According to PET-OMat-S (machine-learned potential), Ta4AlGeC2 [P-6m2] (remark: without LO-TO splitting) has a top optical phonon of 649 cm⁻¹. At the vdW-DF-cx level, Ag2Cu3InSn2 [Pm] (-1% biaxial strain in the (100) plane) shows a theoretical band gap of 0.00 eV. According to Stillinger-Weber (force field), a sheet of Mo2S3Se (-1.5% uniaxial strain along a shortest lattice vector) has an energy relative to the unstrained cell of 2.002 meV/atom and a uniaxial stress, positive in tension of -1.486 N/m. At the DFT-PBE level, TiWO5 [Pmn21] (remark: doubtful: it includes the strain energy of another functional's geometry) shows an energy of formation of -2.49 eV per atom. At the DFT-r2SCAN level, cubic MoCo intermetallic [Pm-3m, cubic] shows a volume of 13.5 Å³ per atom. At the DFT-PBEsol level, a sheet of GeBiSbTe4 (+1% biaxial strain in its plane) shows a mean distance to the nearest neighbour of 2.980 Å, a height between the outermost atoms of 10.93 Å, a shortest distance from Ge to its first shell of neighbours of 2.820 Å and a longest distance from Ge to its first shell of neighbours of 2.820 Å. According to MACE-MPA-0+D3(BJ) (machine-learned potential), Y2Se2HI [Pmm2] has an energy of formation of -1.60 eV per atom. According to DFT-PBEsol, trigonal Rh2PtNi intermetallic [P3m1, trigonal] has a volume of 13.3 Å³ per atom. At the DFT (LDA) level, orthorhombic scandium tantalum oxide (ScTaO4) [Pnc2, orthorhombic] shows a hole mass (harmonic mean over directions) of 2.463 m_e. At the DFT-HSE06 level, monoclinic GeSi2O6 [C2, monoclinic] shows a theoretical smallest direct gap of 6.858 eV. At the DFT-PBE level, trigonal Mg3SSeTe [P3m1, trigonal] (pressurized to 2 GPa) shows a hole mass (harmonic mean over directions) of 0.463 m_e. At the DFT (LDA) level, orthorhombic lithium lanthanum tin oxide (LiLaSn2O6) [Pmm2, orthorhombic] shows an energy of formation of -2.47 eV per atom. At the r2SCAN+rVV10 level, WIrO4 [P-6m2] shows a theoretical band gap of 0.00 eV. According to B3PW91, CuAu-type CuInTe2 has a theoretical smallest direct gap of 0.698 eV. Measurements on CuInTe2 (I-42d) find a band gap of 0.95 eV. According to DFT-PBE, CsPbBrCl2 perovskite [P4/mmm, tetragonal] has a mean electron mass of 0.22 electron masses. According to DFT (LDA), monoclinic RbOH [P21/m, monoclinic] ((010)-plane biaxial strain: +0.75%) has a hole mass (harmonic mean over directions) of 1.652 m_e, an energy relative to the unstrained cell of 0.166 meV/atom and a mean in-plane stress, positive in tension of 0.402 GPa. At the DFT-PBE level, orthorhombic MnFe2Ni3 intermetallic [Pmma, orthorhombic] shows a volume of 11.4 Å³ per atom. According to DFT-r2SCAN, Ca2TiZrO6 [P4/mmm] has a shear modulus (Hill average) of 100.6 GPa, a Young's modulus (Hill average) of 254.4 GPa, an elastic constant C11 of 310.5 GPa, an elastic constant C12 of 144.2 GPa and an elastic constant C13 of 88.76 GPa. At the PET-MAD-S 1.6 (machine-learned potential) level, W2GeSi3 [Cm] shows a lowest optical phonon at the zone centre (negative if imaginary) of 133.1 cm⁻¹. At the PBE+D3 level, Zn2STe [R3m] (remark: doubtful: the gap is so narrow that the bands may be inverted) shows a mean electron mass of 0.10 electron masses. At the DFT-PBE level, alpha-quartz SiO2 [P3221, trigonal] ((0001)-plane biaxial strain: -1%) (remark: doubtful: the differences between the cells may be largely numerical noise or rounding) shows a hole mass (harmonic mean over directions) of 3.402 m_e. According to PBE+D3(BJ), 2H beta-GaSe has a theoretical smallest direct gap of 0.838 eV. Experimentally, it has a smallest direct gap of 1.97 eV (powder, diffuse reflectance). At the DFT-PBEsol level, orthorhombic lutetium tantalum niobium oxide (Lu2TaNbO8) [Immm, orthorhombic] (+1.2% uniaxial deformation along [001]) shows a volume of 12.8 Å³ per atom. According to PET-OMat-S (machine-learned potential), orthorhombic W6Mo intermetallic [Fmmm, orthorhombic] (-0.75% uniaxial deformation along [010]) has a volume of 16.1 Å³ per atom.